Computed values

- LiIn4F5 (space group I4/m): r2SCAN meta-GGA optical dielectric constant calculated with r2SCAN 6.64
- lanthanum magnesium titanate (space group P2_1/m): PBEsol, of the electrons alone, at long wavelengths refractive index n 2.312, birefringence magnitude 0.048
- Li1 Se2 Ta1 (space group P6_3/mmc), temperature: 300: Boltzmann equation in PET-MAD (on a structure that the potential relaxed and DFT didn't) cutoff MFP giving half of the total lattice thermal conductivity at 300 K by the BTE with a machine-learned force field 28.8 nm
- Li2 O6 Sb1 Ta1 (space group P2/c): r2SCAN meta-GGA total magnetic moment per atom 0.00 μB/atom
- I1 Rh1 Te1 (space group C2/m): r²SCAN+rVV10 total magnetic moment per atom 0.00 μB/atom
- yttrium oxybromide (space group P4/nmm): G0W0 with spin-orbit coupling computed electronic band gap 6.61 eV
- KReO4 (space group I41/amd): r2SCAN meta-GGA mass per unit volume 4.15 g/cm3, crystal binding energy relative to isolated atoms 5.32 eV/atom; vs expt.: KReO4 (tetragonal, I41/a): density 4.68 g/cm³
- Bi1 K1 Na2 (space group Pnma): r²SCAN+rVV10 volume per atom 35.1 Å^3/atom
- Ba2 O6 Sn1 Ti1 (space group Fm-3m), temperature: 600, bands: hse06, carriers: electrons, doping: 21: perturbation theory (r²SCAN) high-frequency dielectric constant used as input to AMSET 4.9
- Ca2AlSi3 (space group Fmmm): r²SCAN, from the optical spectrum free-carrier plasma energy 4.18 eV
- NaAu3Bi2 (space group P3m1): GGA-PBE mass per unit volume 10.91 g/cm3, decomposition energy (negative if stable) 93 meV atom⁻¹, crystal binding energy relative to isolated atoms 2.65 eV/atom, total DOS at the Fermi energy 0.44 per eV per atom
- SnCl2·H2O (space group Pnma): r2SCAN meta-GGA formation energy per atom -1.07 eV/atom
- β-CdP2 (space group P43212): r2SCAN meta-GGA (remark: without LO-TO splitting) top zone-centre optical mode 467 cm⁻¹; vs expt.: highest zone-centre phonon 465.7 cm⁻¹ (single crystal, infrared reflectance)
- As1 Ir3 Mg2 (space group P6_3/mmc): GGA-PBEsol formation energy per atom -0.32 eV/atom
- cadmium pertechnetate (space group P-3m1): r2SCAN meta-GGA total magnetic moment per atom 0.00 μB/atom
- RhSn (space group P21/c): r²SCAN, from the Fermi surface average plasma frequency 2.03 eV
- vacancy-ordered double perovskite Cs2TeBr6 (space group Fm-3m): r²SCAN+rVV10 with independent particles and r²SCAN+rVV10's gap independent-particle electronic dielectric constant 5.12, polarization anisotropy of the absorption onset 0.00 eV
- strontium bromide (space group Pnnm): r²SCAN+rVV10 modulus of rigidity 6.8 GPa, tensile modulus 18.3 GPa
- Cl4 Pb1 Te1 (space group I4/m): r²SCAN+rVV10 mass per unit volume 4.51 g/cm3, decomposition energy (negative if stable) 166 meV atom⁻¹, crystal binding energy relative to isolated atoms 2.71 eV/atom
- Ca3 N4 Na1 Nb1 (space group P-1): r²SCANh computed lowest direct bandgap 2.72 eV, mass per unit volume 3.34 g/cm3
- Ti6CO2 (space group P-31m): r2SCAN meta-GGA mass per unit volume 4.94 g/cm3, decomposition energy (negative if stable) 50 meV atom⁻¹, crystal binding energy relative to isolated atoms 6.14 eV/atom, total DOS at the Fermi energy 0.78 per eV per atom
- Nb3As2TeSe4 (space group I-42m): a learned potential, on a structure that the potential relaxed and DFT didn't volume after relaxation with a machine-learning interatomic potential instead of DFT 19.34 Å^3/atom, MLIP formation energy (MLIP-relaxed structure, no DFT relaxation) -0.730 eV/atom, machine-learned force field energy above the hull of competing phases (MLFF-optimised geometry, not optimised by DFT) 49 meV atom⁻¹
- SbAsTe2I2 (space group P3m1): r²SCAN, of the electrons alone, at long wavelengths birefringence magnitude 1.058, refractive index n 3.817
- As2 Li3 Sc1 (space group P-3m1): r2SCAN meta-GGA volume per atom 16.0 Å^3/atom
- Heusler Cu2TiIn: r²SCAN+rVV10 mass per unit volume 8.18 g/cm3, decomposition energy (negative if stable) -2 meV atom⁻¹, crystal binding energy relative to isolated atoms 4.12 eV/atom, total DOS at the Fermi energy 0.44 per eV per atom
- Sn3Sb2Te3 (space group Pm-3m): r2SCAN meta-GGA volume per atom 31.0 Å^3/atom
- Cl1 Cs1 F6 Sb2 (space group Imm2): r²SCAN+rVV10 (remark: without LO-TO splitting) top zone-centre optical mode 541 cm⁻¹
- CaIrO3-type NaOsO3, spin-paired calculation: r2SCAN meta-GGA volume per atom 10.7 Å^3/atom
- F1 O3 Sr1 V1 (space group Pnma), start: r²SCAN: GW (G0W0@r²SCAN) computed electronic band gap 5.27 eV
- Zn(NO3)2 (space group Pa-3): r2SCAN meta-GGA volume per atom 11.7 Å^3/atom
- Ac2BiSbO2 (space group P-4m2): r²SCAN+rVV10 volume per atom 26.7 Å^3/atom
- bismuth tungstate (space group Fmm2): r²SCAN+D4 computed electronic band gap 2.61 eV